Calculated properties

## alpha-SbO$_{2}$
r2SCAN results
formation energy: -1.5 eV per atom
experimental value: formation enthalpy -214 kcal/mol for Sb2O4 (orthorhombic, 298 K)

## karrooite (MgTi2O5) (Cmcm), on the r2SCAN structure
an optimally tuned hybrid results
theoretical least direct gap: 5.07 eV
experimental value: band gap 3.6 eV (298 K)

## KCu4AsS4 (P21)
revPBE results
remark: it relaxed far from the starting structure
volume: 22 Å³ per atom
experimental value: volume 19.65 Å³/atom (293 K, diffraction)

## KF (Fm-3m)
optB88-vdW results
bulk modulus: 35 GPa
experimental value: bulk modulus 30.2 GPa (NaCl structure)

## TlTaS$_{3}$ (Pnma, #62)
revPBE results
remark: it relaxed far from the starting structure
formation energy: -0.8 eV per atom

## B1 ZrN
MS2 results
bulk modulus: 266 GPa
experimental value: bulk modulus 248 GPa

## calcite-type CdCO$_{3}$
HSEsol results
lattice constant a: 4.901 Å
lattice constant c: 16.173 Å
experimental value: a = 4.923, c = 16.287 Å (calcite type)

## K2CrO4 (Pnma)
vdW-DF3-opt2 results
volume: 16 Å³ per atom
experimental value: volume 16.84 Å³/atom (diffraction)

## ilmenite NiTiO$_{3}$ (R$\bar{3}$, #148)
r²SCAN+U results
remark: the highest of several in any direction; with HSE06's ε∞
LO phonon at Γ: 788 cm⁻¹

## D019 YAl$_{3}$ (P6$_{3}$/mmc, #194)
BEEF-vdW results
volume: 20 Å³ per atom

## Nb2AlC MAX phase (P63/mmc)
BLYP results
volume: 15 Å³ per atom

## orthorhombic YFeO3 (Pnma)
PBE0 results
static dielectric constant: 26